Calculated properties

Task: estimate the PBE0 result for Na3Ag3O2I2 (space group P-4m2).
Answer: computed energy band gap 2.43 eV

Q: What does r2SCAN+rVV10 give for PtSnSe4 (space group P-3m1) (remark: doubtful: it relaxed to a cell whose proportions differ from the given one's by over 8%)?
A: The computed energy band gap is 0.18 eV.

Q: What does DFT-r2SCAN give for Mg2CdWSe6 (space group Imm2)?
A: The computed energy band gap is 0.43 eV.

Task: estimate the PBE+D3(BJ) result for GaAlSeS (space group P3m1) (+2.4% biaxial strain in the (0001) plane).
Answer: computed energy band gap 1.10 eV

Q: What does WC give for Y3InAlN5 (space group Cm) (on the lattice of Sc3InAlN5)?
A: The computed energy band gap is 0.92 eV.

Q: What does DFT-HSE06 give for CdP4 (space group P21/c)?
A: The computed energy band gap is 1.01 eV.
As measured, it has a band gap of 0.91 eV.

Task: estimate the r2SCAN+rVV10 result for CdSnHg2Te4 (space group Pmmm).
Answer: computed energy band gap 0.00 eV

Q: What does PBE0 give for sodium bromide (space group P6_3/mmc) (started as P-62m)?
A: The computed energy band gap is 5.36 eV.
As measured, NaBr (Fm-3m) has a band gap of 7.1 eV.